{"formula": "wurtzite SiGe", "sg": "P63mc", "case": "-1.6% biaxial strain in the (0001) plane", "xc": "DFT (r2SCAN)", "calculated direct gap Eg,dir [eV]": 1.095}
{"formula": "MgO2Zn", "sg": "R3m", "xc": "GW (G0W0 from PBE)", "calculated direct gap Eg,dir [eV]": 3.369, "expt.": "MgO2Zn (alloy, P63mc): band gap 4.5 eV (film)"}
{"formula": "BiLi2NbO6", "sg": "R3", "xc": "DFT (LDA)", "calculated direct gap Eg,dir [eV]": 1.681}
{"formula": "Au3CsSe2", "sg": "P-3m1", "case": "at the lattice parameters of RbAu3Se2", "xc": "HSE06@PBE", "calculated direct gap Eg,dir [eV]": 2.767}
{"formula": "AlAs (aluminium arsenide)", "sg": "F-43m", "case": "at the lattice parameters of AlP", "xc": "GW (G0W0 from LDA)", "calculated direct gap Eg,dir [eV]": 3.587, "expt.": "unstrained AlAs (zincblende, F-43m): smallest direct gap 3.02 eV (300 K, earlier measurement quoted from literature)"}
{"formula": "SiO2 (silicon(IV) oxide)", "sg": "P3121", "case": "ε_biax = +3.6% in the (0001) plane, all other strains zero", "xc": "DFT (r2SCAN)", "calculated direct gap Eg,dir [eV]": 6.668, "expt.": "unstrained SiO2 (P42/mnm): optical gap 8.75 eV (single crystal, 290 K, optical absorption threshold)"}
{"formula": "AgRb2Sb", "sg": "Cmcm", "case": "ε_biax = +1.6% in the (100) plane, all other strains zero", "xc": "HSE06@PBE", "calculated direct gap Eg,dir [eV]": 1.855}
{"formula": "LiNaNb2O6", "sg": "R3", "xc": "HSE06@PBE", "calculated direct gap Eg,dir [eV]": 5.162}
{"formula": "In4SSe2Te", "sg": "P3m1", "xc": "HSE06@PBE", "calculated direct gap Eg,dir [eV]": 0.609}
{"formula": "AlGaInP3", "sg": "Imm2", "case": "at the lattice parameters of InGaAlAs3", "xc": "HSE06@PBE", "calculated direct gap Eg,dir [eV]": 1.577}
{"formula": "wurtzite beryllium selenide", "sg": "P63mc", "xc": "PBEsol+D3", "calculated direct gap Eg,dir [eV]": 4.024, "expt.": "BeSe (zincblende, F-43m): smallest direct gap 5.5 eV (direct gap at zone centre)"}
{"formula": "AlGaIn2N4", "sg": "Cm", "xc": "HSE06@PBE", "calculated direct gap Eg,dir [eV]": 1.891}
{"formula": "LiH (lithium hydride)", "sg": "Fm-3m", "xc": "GW (G0W0 from PBEsol)", "calculated direct gap Eg,dir [eV]": 4.728}
{"formula": "LiBiHf2O6", "sg": "C2/m", "case": "+0.8% biaxial strain in the (001) plane", "xc": "SCAN", "calculated direct gap Eg,dir [eV]": 3.459}
{"formula": "Al4Ga3InN8", "sg": "Cm", "xc": "PBEsol0", "calculated direct gap Eg,dir [eV]": 4.034}
{"formula": "paraelectric lithium metaniobate", "case": "[1-100] axis strained uniaxially by +1%", "xc": "HSE06@PBE", "calculated direct gap Eg,dir [eV]": 4.582, "expt.": "unstrained LiNbO3 (R3c): smallest direct gap 4.3 eV (single crystal, 298 K, direct transition)"}